Calculated properties

## carobbiite (potassium fluoride)
rev-vdW-DF2 results
remark: without LO-TO splitting
maximum zone-center phonon frequency (no LO-TO splitting): 189 1/cm
experiment: highest zone-centre phonon = 185.8 cm⁻¹

## 211 MAX phase Ta<sub>2</sub>AlC
DFT-LDA results
formation energy: -0.58 eV/atom

## CsOH [Cmc21]
r2SCAN0 results
theoretical band gap: 6.62 eV

## villiaumite (sodium fluoride)
OFR2 results
stiffness matrix element C33: 119 GPa
stiffness matrix element C44: 28.8 GPa
stiffness matrix element C66: 28.8 GPa
experiment: C44 = 28.2 GPa (298 K, ultrasonic pulse superposition)